First-principles data

Crystal  Symmetry  Case  measured  Method  Result
BaPdLiGa  R3m  -  -  r2SCAN meta-GGA  volume 24.6 Å³ per atom
barium metaniobate (BaNb2O6)  Pmma, #51  under biaxial strain of +2.4% in the (001) plane, other dimensions fixed  unstrained BaNb2O6 (C2221): band gap 3.84 eV (powder, diffuse reflectance)  r2SCAN meta-GGA  calculated smallest direct gap 2.789 eV
15R-ZnS  R3m  -0.75% uniaxial strain along [0001]  -  Stillinger-Weber (force field)  energy relative to the unstrained cell 0.215 meV/atom; uniaxial stress, positive in tension -0.506 GPa
Pb2Zr3O8  C2/m, #12  -  -  PBEsol0  calculated band gap 5.12 eV